## TiO(OH)₂ in Amm2
r2SCAN+rVV10 results
formation energy: -2.16 eV per atom

## zircon-type LuPO4 in I41/amd
r2SCAN+rVV10 results
formation energy: -3.32 eV per atom
measured: formation enthalpy -1956 kJ/mol, or -3.378 eV/atom (powder, 298.15 K, oxide-melt solution calorimetry)

## NaAu₄Zn₄ in P4/mbm
r2SCAN results
formation energy: -0.27 eV per atom

## LuYC₂OBr₂ in Cm, NSP calculation
r2SCAN+rVV10 results
formation energy: -1.51 eV per atom

## CsHBr2 in Cmce
r2SCAN+rVV10 results
formation energy: -1.17 eV per atom

## YSBr in Pmmn
rev-vdW-DF2 results
formation energy: -2.10 eV per atom

## CaCuZn in Pnma
PBEsol results
formation energy: -0.20 eV per atom

## KCa7 in Fm-3m
r2SCAN results
formation energy: 0.09 eV per atom